- HfOs$_4$Pt (F$\bar{4}$3m, cubic): LAK near-Fermi-level density of states (DOS, window half-width ≈ 0.2 eV) 1.433 states/eV per atom
- AuCd-type MoIr, -1% uniaxial strain along [001]: PBEsol lowest optical-branch frequency at the BZ center (negative for an imaginary mode) 107.7 cm^-1
- SbAlO$_2$S (P4mm, tetragonal): HISS (remark: without LO-TO splitting) highest optical phonon frequency at Γ 612 cm^-1
- CsCl-type KH (Pm-3m), +2.4% biaxial strain in the (001) plane: optPBE-vdW mean atomic volume 20.5 Å³ per atom [experimental value: unstrained KH (Fm-3m): volume = 23.15 Å³/atom (diffraction)]
- RuSn2 (I4/mcm): HISS mean atomic volume 19.0 Å³ per atom [experimental value: volume = 19.37 Å³/atom (diffraction)]
- Au$_2$BrI (P$\bar{4}$2$_1$m, tetragonal): HSE06+D3(BJ) (remark: without LO-TO splitting) highest optical phonon frequency at Γ 239 cm^-1
- LaMgSi (I4$_1$md, tetragonal): PET-OMAD-S (machine-learned potential) Voigt–Reuss–Hill shear modulus 39.40 GPa, E$_{VRH}$ 97.29 GPa, elastic stiffness coefficient c$_{11}$ 126.7 GPa, elastic stiffness coefficient c$_{12}$ 18.46 GPa, elastic stiffness coefficient c$_{13}$ 31.09 GPa, elastic stiffness coefficient c$_{33}$ 137.3 GPa
- Cd$_2$Al$_2$O$_5$ (Ima2, orthorhombic): r2SCAN+D3(BJ) electron effective mass 0.29 m₀
- CuHgGaTe3 (Cm): r²SCAN (remark: without LO-TO splitting) highest optical phonon frequency at Γ 210 cm^-1
- Au$_2$In$_2$SnSb (R3m, rhombohedral): PET-OMat-S (machine-learned potential) compression modulus 62 GPa
- Zr2BC (Amm2): rev-vdW-DF2 near-Fermi-level density of states (DOS, window half-width ≈ 0.2 eV) 0.462 states/eV per atom, mean magnitude of the group velocity on the Fermi surface 4.023 10⁵ m/s
- CuHg$_2$AlSe$_4$ (I$\bar{4}$2m, tetragonal): HSE06 orientationally averaged effective hole mass (harmonic average) 0.217 m₀